Calculated properties

GFN1-xTB (tight binding) run on TiPd₇ (No. 139) finished: atomic volume = 15.4 Å^3/atom
r²SCAN run on V6WMo (Amm2) finished: atomic volume = 13.8 Å^3/atom
PET-OMat-S (machine-learned potential) run on ordered In₀.₅Ga₀.₅P (No. 65) finished: atomic volume = 24.9 Å^3/atom
r²SCAN run on Mg₂NiO₃ (No. 71), uniaxial strain ∥ [100]: -1.5% finished: atomic volume = 9.1 Å^3/atom
r²SCAN run on Cu₃Zn (No. 194) finished: atomic volume = 11.9 Å^3/atom
MS0 run on Ga₄GeSb₂Te (No. 121) finished: atomic volume = 27.7 Å^3/atom
r2SCAN+rVV10 run on ZrSc5C3 (Cm) finished: atomic volume = 17.4 Å^3/atom
LDA run on TiS₂ (No. 136), at 6 GPa finished: atomic volume = 17.4 Å^3/atom; vs measured: TiS2 (C2/m) at ambient pressure: volume 39.12 Å³/atom (diffraction)
r²SCAN run on Mg₃Zn₂S₃Se₂ (No. 160) finished: atomic volume = 22.8 Å^3/atom
PBEsol run on NiAgO₂ (No. 10) finished: atomic volume = 11.3 Å^3/atom; vs measured: NiAgO2 (R-3m): volume 11.45 Å³/atom (diffraction)
r²SCAN run on ordered Mg₀.₆Zn₀.₄O (No. 139), at 6 GPa finished: atomic volume = 9.2 Å^3/atom
r²SCAN run on PdCd₂Ga (No. 69) finished: atomic volume = 18.0 Å^3/atom
LDA run on InAl₄GaN₆ (No. 8) finished: atomic volume = 11.1 Å^3/atom
LDA run on Ni₂AgCuIn₂ (No. 156), ε_biax = -1% in the (112̄0) plane finished: atomic volume = 14.3 Å^3/atom
PBEsol run on Pd (No. 166) finished: atomic volume = 14.6 Å^3/atom; vs measured: Pd (Fm-3m): volume 14.71 Å³/atom (diffraction)
r²SCAN run on In4GaN5 (C2/m) finished: atomic volume = 12.0 Å^3/atom